Cs₂KNaOI₂ (Immm, No. 71), -1.2% biaxial strain in the (001) plane | PET-OMat-S (machine-learned potential) | mean atomic volume: 38.8 Å3/atom
CdPSeTe2 (C2/m) | r2SCAN+D3(BJ) | mean atomic volume: 29.0 Å3/atom
AlAgCu₂ (P4mm, No. 99) | optB86b-vdW | mean atomic volume: 13.8 Å3/atom
ZnGa2Se3S (Cm) | PBEsol | mean atomic volume: 22.6 Å3/atom
stannite Cu₂HgSnSe₄, +0.5% uniaxial strain along [110] | r2SCAN | mean atomic volume: 24.7 Å3/atom [measured: unstrained Cu2HgSnSe4 (I-42m): volume 24.25 Å³/atom (diffraction)]
MgSnCl₆ (R3̄, No. 148) | PBEsol | mean atomic volume: 23.4 Å3/atom
NbRuMo2 (P4/mmm) | AM05 | mean atomic volume: 15.3 Å3/atom
Co₂SbAsS₂ (P2₁, No. 4), +2% uniaxial strain along [001] | LDA | mean atomic volume: 14.9 Å3/atom
CsBrCl₂ (caesium dichlorobromide) (R3̄m, No. 166) | PET-MAD-S 1.6 (machine-learned potential) | mean atomic volume: 33.6 Å3/atom
Y₂SeSCl₂ (Pmm2, No. 25) | r2SCAN+D3(BJ) | mean atomic volume: 27.6 Å3/atom
In₂Ga₂Al₂Sb₅As (P1, No. 1) | PBEsol | mean atomic volume: 29.5 Å3/atom
Zr₄CN₃ (P2/m, No. 10) | HSE06 | mean atomic volume: 12.1 Å3/atom